Formula	Symmetry	System	Method	Remark	Result	measured
magnesium tantalate	Pmn2<sub>1</sub>	neutral missing tantalum atom (VTa), 36-site supercell	HSEsol	-	computed largest eigenvalue gap in the neighborhood of the Fermi level 2.248 eV; computed ε(lowest unoccupied) − ε(highest occupied) 1.746 eV; M<sub>tot</sub> per cell 5 μB; maximum atom-resolved spin moment 0.950 μB	undoped MgTa2O6 (P42/mnm): band gap 4.28 eV (absorption edge in optical transmission)
AlBN<sub>2</sub>	Pm	carbon at the nitrogen position (CN) (4-fold site), substitution level 1/16	PBEsol	doubtful	computed largest eigenvalue gap in the neighborhood of the Fermi level 0.814 eV	-